triclinic SiP4SeCl2 (P-1, No. 2) | HSE06 hybrid DFT | theoretical direct band gap: 1.16 eV | theoretical band gap including spin-orbit coupling: 1.16 eV
GaAl3Sb4 (I-42m) | r2SCAN+rVV10 | theoretical direct band gap: 1.33 eV
tetragonal La4Si2O7S3 (I4_1/amd, No. 141) | HSE06 hybrid DFT | theoretical direct band gap: 3.74 eV
wolframite-type WZnO4 | HSE06 hybrid DFT | theoretical direct band gap: 4.44 eV | theoretical band gap including spin-orbit coupling: 4.41 eV
tetragonal ZnSb2 (P4_12_12, No. 92) | HSE06 hybrid DFT | theoretical direct band gap: 1.36 eV | crystallographic density D_x: 5.43 g/cm³ | decomposition energy (negative if stable): 7 meV per atom
triclinic Mo4Sc3Li3S14 (P1, No. 1) | HSE06 hybrid DFT | theoretical direct band gap: 1.30 eV | theoretical band gap including spin-orbit coupling: 0.48 eV
orthorhombic perovskite PbSrO3 | HSE06 hybrid DFT | theoretical direct band gap: 1.41 eV | crystallographic density D_x: 7.82 g/cm³ | decomposition energy (negative if stable): -8 meV per atom [expt.: band gap 1.76 eV (optical), density 7.79 g/cm³ (orthorhombic distorted perovskite)]
PbSc2Te3Se (Pnma) | r2SCAN meta-GGA | theoretical direct band gap: 1.27 eV